* Ti3SiO8 (C2/m): PBEsol formation energy from the elements -3.0 eV/atom
* TiGeO4 (Cmmm, #65), +1% biaxial strain parallel to (010): PBEsol lowest Γ-point phonon frequency excluding acoustic modes (imaginary reported as negative) 22.57 1/cm
* CdSeO4 (cadmium selenate) (Cmcm, #63), using the MgSeO4 cell parameters: HSE06 calculated minimum direct band gap 4.419 eV
* WTaSe4 (P-3m1, #164), using the WTaS4 cell parameters: r2SCAN DOS within ~0.4 eV of EF 0.347 states/eV per atom
* NbAs2 (niobium diarsenide) (Pa-3, #205): PET-MAD-S 1.6 (machine-learned potential) (remark: doubtful: the cell is unstable against strain in DFT) Hill shear modulus 6.16 GPa, Young's modulus E in the Hill approximation 18.15 GPa
* YAl3N4 (Cmmm, #65), +3% biaxial strain parallel to (001): PBE static relative permittivity 188
* LiCl (Fm-3m), on the lattice of LiBr: PBEsol (remark: without LO-TO splitting) highest Γ-point phonon frequency 33 1/cm [measured: LiCl (Fm-3m): highest zone-centre phonon 201 cm⁻¹ (film, far-infrared transmission)]
* SrZn5 (P6/mmm, #191): PBEsol density 6.471 g/cm^3, mean nearest-neighbour distance 2.697 Å, a-axis length 5.423 Å, cell length c 4.177 Å, mean distance d_avg of the 18 nearest atoms from the Sr site 3.325 Å [measured: a = 5.549, c = 4.283 Å (D2d)]